DFT results

r²SCAN+U gives F6FeNb (No. 2) an elastic constant C24 of -16.3 GPa, an elastic constant C25 of 1.1 GPa, an elastic constant C26 of 4.2 GPa, an elastic constant C34 of 0.0 GPa, an elastic constant C35 of -0.3 GPa and an elastic constant C36 of 1.6 GPa. r2SCAN meta-GGA predicts that CMgSc3 (No. 47) has a plasma energy ħω_p of 2.39 eV, an rms Fermi velocity ⟨v_F²⟩^(1/2) of 3.14 ×10⁵ m/s, a resistivity–mean free path product (ρλ) of 29.8 ×10⁻¹⁶ Ω m², a plasma frequency along the direction where it is lowest of 1.05 eV, a maximum plasma frequency of 3.08 eV and a product of bulk resistivity and mean free path (ρ0λ) along the optimal axis of 18.1 ×10⁻¹⁶ Ω m². r2SCAN meta-GGA gives Cu4Hf3Si2 (No. 189) a Cu–Si nearest-neighbor distance of 2.41 angstrom, a nearest-neighbour Cu–Cu distance of 2.51 angstrom and a Hf–Cu nearest-neighbor distance of 2.59 angstrom. r2SCAN meta-GGA predicts that Cr2V3W (No. 123) has an average interband contribution to Im(ε) in the 800–2500 nm range of 30. r2SCAN meta-GGA predicts that CrRh3Ga2 (P-3m1) has a Rh–Ga nearest-neighbor distance of 2.56 angstrom and a Cr–Rh nearest-neighbor distance of 2.61 angstrom. r2SCAN meta-GGA predicts that LaPRh2Sb (No. 129) has a Re εr at 633 nm wavelength of 0.96 and an imaginary part of the relative permittivity at 633 nm of 17. r2SCAN meta-GGA predicts that AtS8Si2Y3 (No. 15) has an yttrium 4d occupation number per atom of 1.7, a silicon 3p occupation number per atom of 2.2, a sulfur 3p occupation number per atom of 4.7, a centroid of the occupied S 3p PDOS (E_VBM = 0) of -2.60 eV, an astatine 6p occupation number per atom of 5.2 and a centroid of the occupied At 6p PDOS (E_VBM = 0) of -1.00 eV. r2SCAN meta-GGA gives zirconium monosulfide (No. 194) a mean atomic volume of 17.7 Å^3/atom. Experimentally, ZrS (P4/nmm) has a volume of 19.88 Å³/atom (diffraction). r²SCAN shifted to the HSE06 gap predicts that Ag3CuSe2 (No. 214) has a static refractive index n(0) of 3.40, a clamped-ion dielectric permittivity ε(∞) of 11.6, a refractive index at 589 nm of 3.36, a lowest photon energy with direct absorption coefficient α_dir ≥ 1 μm⁻¹ of 0.87 eV, a theoretical E_onset − Eg of 0.30 eV and a lowest photon energy with direct absorption coefficient α_dir ≥ 10 μm⁻¹ of 1.55 eV. r2SCAN meta-GGA predicts that tetragonal Ge3Nb5 has an unscreened Drude plasma energy of 2.86 eV, a lowest plasmon energy ħω_pl of 20.60 eV, a solar energy absorption of an opaque layer of 43 %, a visible transmittance T_vis at a film thickness of 10 nm of 20 %, a hyperbolic bandwidth of 0.00 eV and an average interband contribution to Im(ε) in the 800–2500 nm range of 42. r²SCAN+rVV10 gives K2SnTe3 (No. 64) a centroid of the occupied Te 5s PDOS (E_VBM = 0) of -10.16 eV, a tellurium 5p occupation number per atom of 4.7 and a centroid of the occupied Te 5p PDOS (E_VBM = 0) of -1.49 eV. r²SCAN + SOC predicts that Cu3P5Sr6 (No. 105) has a spin splitting ΔEVB of 0.00 meV and a CB spin splitting of 0.00 meV. r2SCAN meta-GGA predicts that GeIrMg4 (No. 15) has a theoretical band gap with SOC of 0.00 eV. r²SCAN+U shifted to the HSE06 gap predicts that NaMo3O4(PO4)3 (P-1) has a static refractive index n(0) of 1.91, a clamped-ion dielectric permittivity ε(∞) of 3.63, a refractive index at 589 nm of 1.98, a long-wavelength Δn of 0.159, a birefringence Δn at 589 nm of 0.150 and a lowest photon energy with direct absorption coefficient α_dir ≥ 1 μm⁻¹ of 2.91 eV. r²SCAN+rVV10 gives AgCl6CsTi (No. 149) a principal component of the electric field gradient at the titanium site of -0.28 ×10²¹ V/m², an EFG asymmetry parameter η at the Ti site of 0.14, a magnitude of e²qQ/h at the Ti site of 1.68 MHz, a highest nuclear quadrupole resonance frequency of titanium of 0.360 MHz, a principal component of the electric field gradient at the chlorine site of 8.04 ×10²¹ V/m² and an EFG asymmetry parameter η at the Cl site of 0.40. r²SCAN+U predicts that BiCa2MnO6 (No. 36) has an electron density-of-states effective mass of 5.2 m₀, an effective density of states in the conduction band at 300 K of 3e+20 cm⁻³, a separation between the lowest conduction band and the next one of the same spin of 0.00 eV, a separation between the spin-up and spin-down conduction band minima of 0.90 eV, a valence-band hole effective mass of 3.5 m₀ and a hole DOS mass mdh of 4.6 m₀.